At the r2SCAN+rVV10 level, AlAuS2 (R-3m) shows a largest principal effective mass of holes of 0.67 m_0, a separation ΔE between the top valence band and the next lower band at the hole band edge of 1.12 eV, a minimum direct CB1–CB2 splitting near the CBM of 1.86 eV and a minimum VB1–VB2 splitting over states near the VBM of 0.00 eV.

At the r2SCAN+rVV10 level, AsBa2Cl (P3m1) shows a mean atomic volume of 36.2 Å3/atom.

According to r2SCAN+rVV10, chalcopyrite Sb2SiZn has a net magnetic moment μ of 0.00 μB/atom.

According to r2SCAN+rVV10, Li4Mg2N2O (P3m1) has a net magnetic moment μ of 0.00 μB/atom.

At the DFT (r2SCAN) level, AgCdTaTi2 (Fmm2) shows a heat of formation of 0.00 eV per atom.

According to DFT (r2SCAN), DyGa2Pt2 (P4/nmm) has a D_calc of 12.63 g cm⁻³, an energy above the convex hull of competing phases of 1 meV atom⁻¹ and a N(E_F) of 0.49 per eV per atom.

At the DFT (PBEsol) level, AsNa2PZn2 (P-6m2) shows a mean atomic volume of 20.6 Å3/atom.

According to DFT (r2SCAN), LaF3 (P63cm) has a mean atomic volume of 13.7 Å3/atom. Experiment gives LaF3 (P63cm) a volume of 13.62 Å³/atom (diffraction).